Computed values

Task: estimate the r2SCAN+D3(BJ)-ATM result for barium platinate (space group #63).
Answer: volume 13.6 Å³ per atom

Task: estimate the GGA-PBEsol result for Nb6C2ON3 (space group #8).
Answer: volume 11.5 Å³ per atom

Q: What does r²SCAN give for Ti3VSi4 (space group #47)?
A: The volume is 14.0 Å³ per atom.

Q: What does HSE give for Cs2ZnSiTe4 (space group I-42m)?
A: The volume is 37.9 Å³ per atom.

Q: What does GGA-PBEsol give for Be2Zn5S5Te2 (space group #160)?
A: The volume is 20.1 Å³ per atom.

Q: What does GGA-PBEsol give for In2GaP3 (space group #119)?
A: The volume is 23.5 Å³ per atom.

Task: estimate the r²SCAN result for WMoSn (space group I4/mmm) (at 3 GPa).
Answer: volume 18.4 Å³ per atom

Task: estimate the vdW-DF3-opt1 result for Pb2Cd2S3Te (space group #6).
Answer: volume 29.4 Å³ per atom

Task: estimate the rVV10 result for AuSeO3 (space group #2).
Answer: volume 17.0 Å³ per atom

Q: What does rVV10 give for WTe3Se8 (space group #166) (at 2 GPa)?
A: The volume is 26.7 Å³ per atom.

Q: What does HISS+SOC give for Cd3Hg2S4Te (space group #44)?
A: The volume is 26.8 Å³ per atom.

Q: What does optPBE-vdW give for Ga2Al3O8 (space group C2/m)?
A: The volume is 10.1 Å³ per atom.

Task: estimate the MACE-MPA-0 (machine-learned potential) result for TiCoSi (space group #189).
Answer: volume 12.9 Å³ per atom

Task: estimate the TM result for MgZr (space group #164).
Answer: volume 22.8 Å³ per atom

Q: What does PET-MAD-S 1.6 (machine-learned potential) give for HfTa5N6 (space group #187)?
A: The volume is 10.7 Å³ per atom.

Q: What does MACE-MPA-0 (machine-learned potential) give for CaAuZn2Ge (space group I4mm)?
A: The volume is 19.9 Å³ per atom.

Task: estimate the GGA-PBEsol result for Hf2Ti2C3 (space group #139).
Answer: volume 12.7 Å³ per atom

Q: What does optB86b-vdW give for ZrNbAl4 (space group #216) (biaxially strained by -0.5% in the (001) plane)?
A: The volume is 16.5 Å³ per atom.

Task: estimate the MACE-MPA-0+D3(BJ) (machine-learned potential) result for Se2S (space group #5).
Answer: volume 27.8 Å³ per atom

Q: What does r²SCAN give for Hf2CoCuGe2 (space group #156)?
A: The volume is 15.6 Å³ per atom.

Q: What does TM give for CsAgBr2 (space group #166)?
A: The volume is 32.6 Å³ per atom.
As measured, CsAgBr2 (Cmcm) has a volume of 33.86 Å³/atom (diffraction).

Q: What does DFT-LDA give for Ba2AgCuTe2F2 (space group P-4m2) (at 1 GPa)?
A: The volume is 21.8 Å³ per atom.

Q: What does PET-MAD-S 1.6 (machine-learned potential) give for AlGaNP (space group #1) (uniaxial [100] strain of +2.25%)?
A: The volume is 15.4 Å³ per atom.

Q: What does PET-MAD-S 1.6 (machine-learned potential) give for Ba4SSe3 (space group Pmmm)?
A: The volume is 35.7 Å³ per atom.

Task: estimate the GGA-PBEsol result for Mg3NSb (space group Pm-3m) (+0.8% biaxial strain in the (001) plane).
Answer: volume 16.5 Å³ per atom

Task: estimate the MACE-MPA-0 (machine-learned potential) result for Ba10CaLa (space group #139).
Answer: volume 57.5 Å³ per atom

Q: What does HSE give for TaZnGe2 (space group #129)?
A: The volume is 16.1 Å³ per atom.

Q: What does r²SCAN give for Sr2SeH2 (space group #139)?
A: The volume is 20.3 Å³ per atom.

Task: estimate the GGA-PBEsol result for Mg3BeSTe3 (space group R3m).
Answer: volume 27.4 Å³ per atom

Q: What does MS-PBEl give for Ti2Nb3CN4 (space group #187)?
A: The volume is 10.6 Å³ per atom.

Task: estimate the r2SCAN+D3(BJ) result for Al2GaAs3 (space group #146).
Answer: volume 22.5 Å³ per atom

Q: What does MS-B86bl give for Zr2AgAl (space group P4/mmm) (+1.5% uniaxial strain along [110])?
A: The volume is 19.5 Å³ per atom.